Sn3Pb3Si2 (space group P3m1), +1% biaxial strain in the (0001) plane
functional: LDA
average volume per atom: 31.1 Å³/atom

BaIn2Te3Se (space group C2)
functional: rev-vdW-DF2
hole conductivity effective mass (directional harmonic mean): 0.709 m_e

LaPdPb2Si (space group I4mm)
functional: PBEsol
min. optical phonon freq. at Γ (imag. as negative): 60.21 cm⁻¹

KYS2 (space group R-3m), +2% biaxial strain in the (11-20) plane
functional: GAM
mean electronic dielectric constant ε∞: 4.434
n_avg (long-wavelength limit, mean over directions): 2.106

strontium metaplumbate (SrPbO3) (space group I4/mcm)
functional: SCAN
remark: doubtful: it includes the strain energy of another functional's geometry
heat of formation: -1.90 eV per atom
measured: SrPbO3 (Pnma): formation enthalpy -949.4 kJ/mol, or -1.968 eV/atom (powder, 298.15 K, isoperibol solution calorimetry in 6M HCl)

CdHg2ZnS4 (space group Cm), -1.5% uniaxial strain along [100]
functional: HSE06
longest Cd–neighbour distance in the first coordination sphere: 2.534 Å
average transverse strain: 0.467 %

rock-salt TaC (space group Fm-3m), +4.5% uniaxial strain along [110], other dimensions held
functional: r2SCAN
calculated bandgap: 0.00 eV

Zr2RuIn (space group P4/mmm)
functional: TPSS
D(E) averaged from about 0.2 eV below to about 0.2 eV above EF: 0.809 states/eV per atom
average vF: 2.746 10⁵ m/s

BaPtSn2 (space group R-3m)
functional: r2SCAN
remark: without LO-TO splitting
highest Γ-point phonon frequency: 149 cm⁻¹

Ga4Te3SSe2 (space group Cm)
functional: PBEsol
electron effective mass m*: 0.34 m_e

Be3Hg3S4Se2 (space group P3m1)
functional: PBEsol+D3
calculated bandgap: 0.00 eV

WSTe (space group P3m1)
functional: HISS
calculated bandgap: 0.00 eV

CaO3 (space group Aea2)
functional: LDA
average volume per atom: 11.5 Å³/atom

Sc2HfN2 (space group R-3m)
functional: PBEsol
heat of formation: -1.65 eV per atom

Hf6CNO (space group P312), -1.5% uniaxial strain along [1-100]
functional: PBEsol
average volume per atom: 15.1 Å³/atom

Cd2Pb2SSe3 (space group P3m1)
functional: LDA
remark: doubtful: it includes the strain energy of another functional's geometry
heat of formation: -0.39 eV per atom

W4SeTe7 (space group Cm), +0.8% uniaxial strain along [001]
functional: HSE06
calculated bandgap: 1.17 eV

SiSe2O6 (space group P21/c)
functional: PBEsol
low-frequency dielectric constant: 8.0

Cu2InBS4 (space group I-4)
functional: r2SCAN
transverse acoustic velocity vT in polycrystalline form: 2.928 km s⁻¹
Debye characteristic temperature from elastic data: 376.0 K

ScTiRh4Ge4 (space group Cmmm)
functional: HSE06
heat of formation: -0.77 eV per atom

Ni3O8 (space group R-3)
functional: PBEsol
remark: not the ground state; doubtful: two programs disagree under PBEsol
heat of formation: -0.41 eV per atom

YAgAs (space group P63/mmc)
functional: r2SCAN
D(E) averaged from about 0.2 eV below to about 0.2 eV above EF: 0.568 states/eV per atom

CuAgHgSiSeTe3 (space group P1), on the lattice of NaAgHgSiSeTe3
functional: HSE06
calculated Eg^dir: 0.886 eV

HfZrTiSe6 (space group P312), at 2 GPa
functional: r2SCAN+D3(BJ)
volume strain εV: -5.129 %

Cs2LiScCl6 (space group P-3m1)
functional: r2SCAN
hole conductivity effective mass (directional harmonic mean): 2.102 m_e

CaPdGa2Si (space group Imm2)
functional: mBEEF
remark: doubtful: it includes the strain energy of another functional's geometry
heat of formation: -0.61 eV per atom

bismuth orthoniobate (BiNbO4) (space group I41/a)
functional: HSE06
calculated bandgap: 4.03 eV
measured: BiNbO4 (Pnna): band gap 3.08 eV (powder, diffuse reflectance)

Cu2FeCl4 (space group I-42m)
functional: HSE03
magnetization M: 0.00 Bohr magnetons per atom

BeCd2ZnTe4 (space group R3m)
functional: PBEsol
stiffness matrix element C13: 30.60 GPa
stiffness matrix element C33: 91.10 GPa
stiffness matrix element C44: 17.29 GPa
isotropic Poisson ratio (VRH): 0.318
longitudinal acoustic velocity (polycrystalline average): 3.541 km s⁻¹
transverse acoustic velocity vT in polycrystalline form: 1.831 km s⁻¹

RhAl3 (space group Pm-3n)
functional: HSE06
D(E) averaged from about 0.2 eV below to about 0.2 eV above EF: 0.117 states/eV per atom

InGaAlVAs4 (space group Pm)
functional: HSE06
remark: doubtful
electron effective mass m*: 1.61 m_e

Na2InGaH4 (space group Amm2), +0.8% uniaxial strain along [001]
functional: PET-OMat-S (machine-learned potential)
average volume per atom: 16.9 Å³/atom